Computed values

[r2SCAN+rVV10] Hf3ScS6 [C2/m]: density = 6.45 g/cm³, energy above competing phases = 1 meV/atom, cohesive energy = 6.18 eV/atom, states at Fermi level = 0.42 per eV per atom
[r²SCAN] Hf12Ti36C25 [P-31m], no spin: density = 6.80 g/cm³, cohesive energy = 6.67 eV/atom, states at Fermi level = 0.63 per eV per atom
[the study of adsorption in HSE06 (starting from r2SCAN's structures)] NbTiC (110) surface [Imma]: adsorption energy of H by HSE06 = -0.975 eV
[r²SCAN] CdSO3 (cadmium sulphite) [P21/c]: formation energy = -1.35 eV/atom
[r2SCAN+rVV10, without spin-orbit coupling, averaged at 300 K, over all directions] Tl2TeS4 [C2/m]: mean hole mass = 0.48 mₑ
[r2SCAN+rVV10] DyPoBr [Pmmn] (remark: 4f moments left out): net magnetic moment = 0.00 μB/atom
[r2SCAN0] HfSiO4 (hafnium orthosilicate) [I41/amd]: formation energy = -3.53 eV/atom; vs experiment: formation enthalpy = -2050.6 kJ/mol (hafnon (zircon structure), 298 K, drop solution calorimetry)
[PBEsol] Ag16Y15SbSe32 [P1]: bulk modulus = 58 GPa
[PBEsol] UNiAs2 [P4/nmm]: density = 10.86 g/cm³, energy above competing phases = -14 meV/atom, states at Fermi level = 1.01 per eV per atom
[r²SCAN] Zn6Hf6N [Fd-3m]: bulk modulus = 124 GPa
[r²SCAN] Li2O (lithia) [Fm-3m], without spin polarization: volume = 8.0 Å³/atom; vs experiment: Li2O (Fm-3m): volume = 8.23 Å³/atom (diffraction)
[r²SCAN] W2Hf (110) surface [I4/mmm]: work function = 4.56 eV
[r²SCAN] Sc2TiPt3 [P4/mmm]: volume = 17.2 Å³/atom
[r²SCAN] Mg6BaSi2 [C2/m]: shear modulus = 31 GPa, Young's modulus = 74 GPa
[HSE06] Cu2InAlS4 [I-4]: calculated least direct gap = 2.11 eV, density = 4.11 g/cm³, energy above competing phases = 3 meV/atom
[r²SCAN] pre-perovskite lead titanium oxide, neutral vacancy on the O sublattice (VO), in the oxygen-rich limit: formation energy = 4.65 eV
[r2SCAN+rVV10] Y3SnSe2 [C2/c]: density = 5.81 g/cm³, energy above competing phases = -5 meV/atom, cohesive energy = 5.36 eV/atom, states at Fermi level = 0.27 per eV per atom
[r²SCAN] CdCu2GeSeS3 [Cm]: volume = 20.5 Å³/atom
[HSE06 with spin-orbit coupling where it matters, at 300 K] MgAg2SiSe4 [Pc], carriers: holes: density-of-states mass of the holes in HSE06 = 1.74 mₑ
[r2SCAN+rVV10] GaSiO3 [I41/a]: net magnetic moment = 0.00 μB/atom
[r2SCAN+rVV10] Bi32Ca15GeO64 [C2/m]: density = 7.37 g/cm³, energy above competing phases = 55 meV/atom, cohesive energy = 4.53 eV/atom
[r2SCAN+rVV10] Sc3SiN2 (10-11) surface [P63/mmc]: surface energy = 1.86 J/m2
[r²SCAN] MoYB4 (010) surface [Pbam]: surface energy = 2.76 J/m2
[r²SCAN] La2Zr2O7 [Fd-3m] (remark: with most of the surface rearranged): elongation of the equilibrium shape = 1, flatness of the equilibrium shape = 1, share of the equilibrium shape on its main form of face = 100 %, mean surface energy of the equilibrium shape = 1.24 J/m², formation energy of a 5 nm particle = -3.657 eV per atom, sphericity of the equilibrium shape = 0.93